Calculated properties

Compound & Symmetry & Functional & Remark & Result & measured \\
\hline
1T-ZrSe2 & P-3m1, trigonal & revPBE+D3 & the same as without the splitting, since it is a metal in revPBE+D3 & frequency of the highest optical mode at Γ with LO–TO splitting 257 cm⁻¹ & - \\
PbFeO(BO3) & Pnma & revPBE & - & incompressibility 42 GPa & - \\
rutile ZnF2 & P42/mnm, tetragonal & revPBE, Reuss's bound, as under hydrostatic pressure & - & incompressibility 78 GPa & bulk modulus 105 GPa \\
YbVO4 & I41/amd, tetragonal & DFT (PBEsol) & - & magnetic moment per atom 0.17 μB per atom & - \\
NdAlGe & I41md, tetragonal & LAK & - & cell volume per atom 22.9 A^3/atom & - \\
Rh2O3 & R-3c, rhombohedral & r2SCANh & - & lattice parameter a 5.117 angstrom; c 13.838 angstrom & a = 5.127 Å (I, corundum, 298 K) \\
1T-PtS2 & - & r2SCAN-L & - & lattice parameter a 3.564 angstrom; c 5.570 angstrom & a = 3.55, c = 5.03 Å (CdI2 type (C6)) \\
Na3MoO4Cl & P4/nmm & HSE06+D3 & - & calculated band gap Eg 6.05 eV & - \\
orthorhombic I & - & AM05 & it relaxed far from the starting structure & calculated band gap Eg 1.05 eV & band gap 1.3 eV \\
gamma-Ni2SiO4 & - & HSEsol & - & orientation-averaged shear modulus G 114 GPa; isotropic Young's modulus 295 GPa; Poisson coefficient ν in the isotropic approximation 0.296; elastic stiffness c11 398 GPa; elastic stiffness c12 162 GPa; elastic stiffness c13 162 GPa & shear modulus 106 GPa (spinel, single crystal, 298 K), C11 366 GPa (single crystal, 293 K, Brillouin spectroscopy), C12 155 GPa (single crystal, 293 K, Brillouin spectroscopy); Ni2SiO4 (olivine, Pnma): Poisson's ratio 0.29 (single crystal, 298 K, Hill average of single-crystal constants, Brillouin scattering) \\
Pb3BiV3O12 & Cc, monoclinic & r2SCAN meta-GGA & - & ΔEf -2.11 eV/atom & - \\
ZrCl3 & P63/mcm, hexagonal & PBE0 & - & lattice parameter a 7.164 angstrom; c 6.095 angstrom & a = 6.383, c = 6.139 Å \\
bixbyite-type Tm2S3 & - & revTPSS & - & ΔEf -2.14 eV/atom & - \\
chalcopyrite ZnSiP2 & - & vdW-DF2 & - & orientation-averaged shear modulus G 51.1 GPa; isotropic Young's modulus 123 GPa; Poisson coefficient ν in the isotropic approximation 0.206; elastic stiffness c11 118 GPa; elastic stiffness c12 42.0 GPa; elastic stiffness c13 47.9 GPa & - \\
A15 Cr3Ga & - & OFR2 & - & spin moment of chromium 0.00 μ_B & - \\
antifluorite Mg2Ge & - & B3LYP & - & lattice parameter a 6.408 angstrom & a = 6.39 Å \\